Computed values

1. rhombohedral (NO$_2$)AgF$_6$ in #148: r²SCAN+rVV10 total magnetic moment per atom 0.00 μB per atom
2. CaCu5-type LaCu5 in P6/mmm: DFT (r2SCAN) volume per atom 15.5 A^3/atom
3. cubic Y$_3$InN in #221: DFT (r2SCAN) electrical resistivity due to phonon scattering at room temperature in the direction of highest conductivity, calculated with r²SCAN 25.14 μΩ·cm
4. hexagonal SbI$_3$ in #194: r²SCAN+D4 electron band mass 1.30 m0
5. tetragonal OsB in #109: DFT (r2SCAN) total magnetic moment per atom 0.00 μB per atom
6. hexagonal YCuSi in #194: DFT (LDA) theoretical band gap 0.00 eV
7. monoclinic Ge$_2$SiSe$_4$ in #7: DFT (r2SCAN) mass density 3.97 g/cm^3, energy above the lowest-energy combination of other phases 49 meV/atom, atomization energy per atom 3.53 eV/atom
8. RaIn2Ga2 in I4/mmm: DFT-PBEsol mass density 7.55 g/cm^3, DOS at E$_F$ 0.21 per eV per atom
9. tetragonal Pt$_2$ZnGe$_3$ in #115: anisotropic Eliashberg theory in PBEsol T$_c$ obtained by solving the anisotropic Eliashberg equations 0.5 K
10. tetragonal AgHgTaSe$_4$ in #82: hybrid DFT (HSE06) theoretical minimum vertical gap between the valence and conduction bands 1.40 eV, mass density 6.32 g/cm^3, energy above the lowest-energy combination of other phases 118 meV/atom
11. AlPS4 in P-42c: DFT (r2SCAN) largest principal effective mass of holes 6.33 m0, VB1–VB2 splitting at the VBM 0.67 eV, minimum energy separation to the next conduction band for states near the CBM 0.52 eV, closest approach in energy of the top valence band to the next lower band around the VBM 0.49 eV, limited electron density-of-states effective mass (r2SCAN) 0.82 m0
12. tetragonal Co$_2$InP$_2$ in #139: DFT-PBEsol formation energy -0.35 eV/atom
13. TlRhTe2 in P-3m1: DFT (r2SCAN) electrical resistivity of a square nanowire 8 nm wide at room temperature (r2SCAN) 97.5 μΩ·cm
14. monoclinic BiGaO$_3$ in #8: hybrid DFT (HSE06) theoretical minimum vertical gap between the valence and conduction bands 4.09 eV
15. monoclinic Li$_2$HgSe$_2$ in #12: r²SCAN+rVV10 volume per atom 22.2 A^3/atom
16. Cd3ZnTe4 in I-42m, temperature: 300, bands: hse06, carriers: electrons, doping: 19: strained cells' levels (r²SCAN, without spin-orbit coupling) conduction-band deformation potential 5.7 eV
17. hexagonal BaTaS$_3$ in #194: r²SCAN+rVV10 total magnetic moment per atom 0.00 μB per atom
18. KNaZnO2 in C2/m: DFT (r2SCAN) volume per atom 14.8 A^3/atom [observed: KNaZnO2 (P21/c): volume = 15.13 Å³/atom (diffraction)]
19. NaCl-type CsF: r²SCAN+rVV10 volume per atom 26.3 A^3/atom [observed: volume = 27.11 Å³/atom (diffraction)]
20. tetragonal Li$_6$Si$_2$O$_7$ in #113: DFT (r2SCAN) mass density 2.44 g/cm^3, atomization energy per atom 5.19 eV/atom
21. monoclinic RbKGe$_2$Cl$_6$ in #11: hybrid DFT (HSE06) theoretical band gap 4.55 eV
22. rhombohedral NiSnS$_2$Br$_2$ in #166, element: Ni: PBEsol+U+V (U and V by linear response) maximum local magnetic moment (PBEsol+U+V) 1.61 μB
23. defect chalcopyrite CdAl$_2$Se$_4$ in #82: DFT (r2SCAN) (remark: without LO-TO splitting) highest-frequency Γ mode without LO–TO splitting 373 cm^-1
24. tetragonal Mg$_4$ZnTe$_5$ in #82: r²SCAN+rVV10 total magnetic moment per atom 0.00 μB per atom
25. tetragonal Cu$_2$HgI$_4$ in #115: DFT (r2SCAN) volume per atom 34.1 A^3/atom [observed: Cu2HgI4 (I-42m): volume = 32.45 Å³/atom (diffraction)]
26. triclinic HgC$_2$N$_3$ in #2: optB86b-vdW mass density 4.69 g/cm^3, energy above the lowest-energy combination of other phases 446 meV/atom
27. rhombohedral RbBrF in #166: r²SCAN+rVV10 formation energy -1.92 eV/atom
28. tetragonal ScNi$_2$Si$_3$ in #139: DFT (r2SCAN) (remark: the magnetic order is undecided) total magnetic moment per atom 0.06 μB per atom
29. rhombohedral Bi$_2$ZnTiO$_6$ in #146: DFT (r2SCAN) mass density 8.15 g/cm^3, energy above the lowest-energy combination of other phases 31 meV/atom, atomization energy per atom 4.74 eV/atom
30. cubic PaCo$_2$ in #227: DFT (r2SCAN) total magnetic moment per atom 0.00 μB per atom
31. orthorhombic PbGa$_2$O$_4$ in #40, temperature: 300: Boltzmann equation in PET-MAD, on a structure that the potential relaxed and DFT didn't wave-like tunneling fraction of κ$_L$ at room temperature from the Boltzmann transport equation with a machine learning potential 22 %, proportion of heat-carrying phonon scattering due to 4-phonon interactions at room temperature (Peierls-Boltzmann equation, machine-learning force field) 27 %, phonon MFP at 50% of cumulative κ$_L$ at room temperature from the Boltzmann transport equation with an MLIP 5.5 nm
32. NiF3 in R-3: r²SCAN+U total magnetic moment per atom 0.25 μB per atom